We ran DFT-HSE06 on cubic Cs2NaAsBr6 (Fm-3m, #225) and found that its cell parameter a is 11.19 Å, its density is 3.995 g/cm³, its mean nearest-neighbor separation is 2.939 Å and its average distance between Br and its 2 nearest neighbours is 2.798 Å.

We ran DFT-r2SCAN on trigonal KCaBiI6 (P312, #149) and found that its cell parameter a is 7.982 Å, its cell parameter along the c axis is 7.646 Å, its density is 4.132 g/cm³ and its mean nearest-neighbor separation is 3.153 Å.

When NaSr2LaSe4 (P2/m) is calculated with DFT-r2SCAN, the cell parameter a is 7.519 Å, the cell length b is 4.405 Å, the cell parameter along the c axis is 7.547 Å, the density is 4.582 g/cm³, the mean nearest-neighbor separation is 3.040 Å and the lattice parameter β (conventional cell) is 108.8 °.

When cubic ordered Mg0.25Zn0.75O (P-43m, #215) is calculated with DFT-r2SCAN, the cell parameter a is 4.553 Å, the density is 5.005 g/cm³ and the mean nearest-neighbor separation is 1.966 Å.

We ran DFT-r2SCAN on orthorhombic MgZnPtO4 (Imma, #74) and found that its cell parameter a is 5.913 Å, its cell length b is 6.126 Å, its cell parameter along the c axis is 8.487 Å, its density is 7.536 g/cm³, its mean nearest-neighbor separation is 1.986 Å and its average distance between Zn and its 4 nearest neighbours is 1.992 Å.

We ran DFT-r2SCAN on trigonal InGaAlN3 (P3m1, #156) (2.5 GPa) and found that its cell parameter a is 3.247 Å, its cell parameter along the c axis is 8.049 Å, its density is 5.728 g/cm³, its mean nearest-neighbor separation is 1.933 Å, its shortest bond length from In to its first coordination sphere is 2.078 Å and its maximum first-shell bond length around indium is 2.175 Å.

When orthorhombic PrNiC2 (Amm2, #38) is calculated with DFT-PBEsol, the cell parameter a is 3.728 Å, the cell length b is 4.507 Å, the cell parameter along the c axis is 5.975 Å, the density is 7.398 g/cm³ and the mean nearest-neighbor separation is 1.841 Å. Experiment gives it a = 3.824, b = 4.543, c = 6.145 Å (orthorhombic CeNiC2-type, 300 K, Amm2 setting, powder XRD, on the paper's own axes).

We ran DFT-r2SCAN on KNaYScTe4 (P2/m) and found that its cell parameter a is 7.577 Å, its cell length b is 4.378 Å, its cell parameter along the c axis is 8.289 Å, its density is 4.481 g/cm³, its mean nearest-neighbor separation is 3.106 Å and its lattice parameter β (conventional cell) is 107.8 °.

When orthorhombic NiB (Cmcm, #63) is calculated with DFT-r2SCAN, the cell parameter a is 2.921 Å, the cell length b is 7.304 Å, the cell parameter along the c axis is 2.962 Å, the density is 7.306 g/cm³ and the mean nearest-neighbor separation is 1.933 Å. When NiB (Cmcm) is measured, a = 2.93 Å (oC8, on the paper's own axes) and the density is 7.13 g/cm³ (CrB type).

We ran DFT-r2SCAN on tetragonal VPdNi2Ge2 (P4mm, #99) (10 GPa) and found that its cell parameter a is 3.519 Å, its cell parameter along the c axis is 6.131 Å, its density is 9.188 g/cm³, its mean nearest-neighbor separation is 2.379 Å, its shortest bond length from Ni to its first coordination sphere is 2.341 Å and its maximum first-shell bond length around nickel is 2.799 Å.

We ran DFT-r2SCAN on rhombohedral Sb (under biaxial strain of -1% in the (11-20) plane) and found that its cell parameter a is 4.314 Å, its cell parameter along the c axis is 11.50 Å, its density is 6.494 g/cm³, its mean nearest-neighbor separation is 2.909 Å, its shortest bond length from Sb to its first coordination sphere is 2.909 Å and its maximum first-shell bond length around antimony is 2.922 Å. As measured, unstrained Sb (alpha (grey), rhombohedral, R-3m) has a density of 6.68 g/cm³ (298 K). As measured, unstrained Sb (rhombohedral, R-3m) has a = 4.308, c = 11.274 Å (298 K).

When monoclinic AlSiS (C2/m, #12) is calculated with r²SCAN+rVV10, the cell parameter a is 6.404 Å, the cell length b is 3.701 Å, the cell parameter along the c axis is 11.06 Å, the density is 2.250 g/cm³, the mean nearest-neighbor separation is 2.328 Å and the average distance between S and its 3 nearest neighbours is 2.342 Å.

We ran DFT-r2SCAN on trigonal CsPbO6I (P312, #149) (5 GPa) and found that its cell parameter a is 5.408 Å, its cell parameter along the c axis is 6.235 Å, its density is 5.920 g/cm³, its mean nearest-neighbor separation is 2.028 Å, its shortest bond length from Cs to its first coordination sphere is 2.883 Å and its maximum first-shell bond length around cesium is 2.883 Å.

When rhombohedral LuInSe2 (R3m, #160) (under biaxial strain of -0.5% in the (0001) plane) is calculated with DFT-HSE06, the cell parameter a is 4.031 Å, the cell parameter along the c axis is 23.64 Å, the density is 6.704 g/cm³, the mean nearest-neighbor separation is 2.932 Å, the shortest bond length from In to its first coordination sphere is 3.269 Å and the maximum first-shell bond length around indium is 3.343 Å.

When orthorhombic TaNb2 (Cmcm, #63) is calculated with DFT-r2SCAN, the cell parameter a is 3.308 Å, the cell length b is 13.97 Å, the cell parameter along the c axis is 4.684 Å, the density is 11.26 g/cm³ and the mean nearest-neighbor separation is 2.840 Å.

We ran DFT-PBEsol on orthorhombic TeO2 (Fdd2, #43) (remark: doubtful) and found that its cell parameter a is 7.734 Å.

We ran DFT-r2SCAN on rhombohedral ordered Cd0.4Hg0.6S0.2Te0.8 (R3m, #160) and found that its cell parameter a is 4.553 Å, its cell parameter along the c axis is 55.66 Å, its density is 6.825 g/cm³ and its mean nearest-neighbor separation is 2.753 Å.

We ran r²SCAN+D3(BJ) on hexagonal Al2C (P6_3/mmc, #194) and found that its cell parameter a is 3.108 Å, its cell parameter along the c axis is 9.294 Å, its density is 2.818 g/cm³ and its mean nearest-neighbor separation is 2.065 Å.

We ran DFT-r2SCAN on alpha-Ge3N4 and found that its cell parameter a is 8.215 Å, its cell parameter along the c axis is 5.940 Å, its density is 5.242 g/cm³, its mean nearest-neighbor separation is 1.832 Å, its shortest bond length from N to its first coordination sphere is 1.824 Å and its maximum first-shell bond length around nitrogen is 1.849 Å. Experiment gives Ge3N4 (P31c) a = 8.202, c = 5.941 Å (powder) and a density of 5.25 g/cm³ (α).

We ran DFT-r2SCAN on tetragonal ordered In0.8Al0.2P (I-4m2, #119) and found that its cell parameter a is 4.110 Å, its cell parameter along the c axis is 29.08 Å, its density is 4.333 g/cm³ and its mean nearest-neighbor separation is 2.503 Å.

We ran DFT-r2SCAN on rhombohedral ordered AlP0.6Sb0.4 (R3m, #160) and found that its cell parameter a is 4.065 Å, its cell parameter along the c axis is 50.04 Å, its density is 3.280 g/cm³, its mean nearest-neighbor separation is 2.443 Å, its shortest bond length from P to its first coordination sphere is 2.372 Å and its maximum first-shell bond length around phosphorus is 2.453 Å.

We ran DFT-r2SCAN on TaNi3 (P63/mmc) and found that its cell parameter a is 5.089 Å, its cell parameter along the c axis is 4.273 Å, its density is 12.37 g/cm³ and its mean nearest-neighbor separation is 2.500 Å.

We ran DFT-r2SCAN on trigonal TiSi2C3 (P3m1, #156) and found that its cell parameter a is 3.146 Å, its cell parameter along the c axis is 7.868 Å, its density is 3.448 g/cm³ and its mean nearest-neighbor separation is 1.912 Å.

We ran DFT-r2SCAN on tetragonal Al3P2As (P-4m2, #115) (2 GPa) and found that its cell parameter a is 3.890 Å, its cell parameter along the c axis is 16.48 Å, its density is 2.901 g/cm³, its mean nearest-neighbor separation is 2.376 Å, its shortest bond length from Al to its first coordination sphere is 2.362 Å and its maximum first-shell bond length around aluminum is 2.419 Å.